CaCdCu4O6 (Pmm2) (-3% biaxial strain in the (100) plane) was studied in PBEsol+D3(BJ), where its theoretical band gap equals 0.00 eV.

Within PBEsol, Cs3Sc2AlSb3H3 (R3) is found to have a formation energy of -0.42 eV/atom.

Cs4HFBr2 (P2/m, monoclinic) was studied in EV93, where its theoretical band gap equals 3.87 eV.

GeIn2S2Te2 (R3m, rhombohedral) (lattice parameters set to SnIn2S2Te2 values) was studied in r2SCAN+rVV10, where its density of states within about 0.2 eV of the Fermi level equals 0.235 states/eV per atom.

Within optB88-vdW, RuVMoC (P-3m1, trigonal) is found to have a density of states within about 0.2 eV of the Fermi level of 0.737 states/eV per atom.

Within PBEsol, LaAgPb (P63mc) is found to have a volume of 26.5 Å³/atom.

Within HSE06, Sc2BaAs2 (I4/mmm, tetragonal) is found to have an elastic constant C33 of 72.80 GPa, an elastic constant C44 of 15.11 GPa, a Poisson's ratio (Hill average) of 0.279, a longitudinal speed of sound in a polycrystal of 3.991 km/s, a transverse speed of sound in a polycrystal of 2.208 km/s and an elastic Debye temperature of 244.1 K.

Within HSE06, Pb3Sn2Si3 (Amm2, orthorhombic) is found to have a formation energy of 0.34 eV/atom.

NbCu2 (I4/mmm) was studied in PBEsol, where its lowest optical phonon at the zone centre (negative if imaginary) equals 157.7 cm⁻¹.

Co2CuAgO4 (P-6m2, hexagonal) was studied in optB86b-vdW, where its theoretical smallest direct gap equals 0.661 eV.

ordered Ca0.5Ba0.5TiO3 (Amm2, orthorhombic) was studied in r²SCAN (remark: doubtful), where its hole mass (harmonic mean over directions) equals 1.319 m_e.

Ga2S3 (Pbcn, orthorhombic) was studied in PBEsol, where its volume equals 17.4 Å³/atom. When Ga2S3 (Cc) is measured, the volume is 21.34 Å³/atom (294 K, diffraction).

NaFeI4 (I-4) was studied in r²SCAN (remark: not the ground state), where its density equals 3.531 g/cm³, its mean distance to the nearest neighbour equals 2.648 Å and its mean distance from the Na site to its 4 nearest neighbours equals 3.099 Å.

HfSi2GeO8 (Cmm2, orthorhombic) (3 GPa) was studied in HSE06, where its theoretical band gap equals 4.73 eV.

PdGeTe (F-43m, cubic) was studied in SevenNet-l3i5 (machine-learned potential), where its formation energy equals -0.24 eV/atom.

Ru2Sc3Mg (P4/mmm, tetragonal) was studied in r²SCAN (remark: doubtful), where its density of states within about 0.2 eV of the Fermi level equals 0.632 states/eV per atom.

PbSnRh4Fe2 (Cmmm, orthorhombic) was studied in PBEsol+DMFT, where its largest lasting moment of a d shell in the paramagnet equals 2.869 μB and its largest instantaneous moment of a d shell equals 3.000 μB.

ordered In0.5Ga0.5P0.25Sb0.75 (Cm, monoclinic) was studied in r2SCAN+D3(BJ), where its volume equals 29.0 Å³/atom.

Within sX-LDA, zinc-blende BeS (F-43m, cubic) (+1% biaxial strain parallel to (110)) is found to have a theoretical band gap of 3.51 eV. Experiment gives unstrained BeS (F-43m) a band gap of 5.5 eV.

Within PET-OMat-S (machine-learned potential), RuTa5 (Cmmm, orthorhombic) is found to have a bulk modulus of 209 GPa.

CaCuC2 (Amm2) was studied in MACE-MPA-0 (machine-learned potential), where its volume equals 13.4 Å³/atom.

NaSe (Cmce, orthorhombic) was studied in rMGGAC, where its theoretical band gap equals 1.78 eV.

Within PBEsol, Ga5RhZr3 (P-62m, hexagonal) is found to have a resistivity at 300 K of 46.7 μΩ cm.

Within PBEsol, Ag3Cd2 (Immm, orthorhombic) is found to have a volume of 17.8 Å³/atom.

Hf2CAs (P63/mmc, hexagonal) was studied in LDA, where its formation energy equals -1.07 eV/atom.

Within evGW0@r2SCAN, MgPdF6 (R-3, rhombohedral) is found to have a theoretical band gap of 6.29 eV.

Within AM05, cubic perovskite SnBaO3 is found to have a birefringence (extraordinary less ordinary index) of 0.000.

ordered In0.75Ga0.25Sb0.25As0.75 (R3m, rhombohedral) was studied in PET-OMat-S (machine-learned potential) (remark: without LO-TO splitting), where its highest zone-center phonon equals 233 cm-1.

Within r2SCAN-L, PtFrF6 (R-3m, rhombohedral) is found to have a volume of 18.3 Å³/atom.

Within HSE06, CaIn4Sb2 (R-3m) is found to have a formation energy of -0.15 eV/atom.

LaPtGe2Si (I4mm) was studied in optB88-vdW, where its formation energy equals -0.76 eV/atom.

RuSi (P4/nmm, tetragonal) was studied in r²SCAN, where its volume equals 13.2 Å³/atom.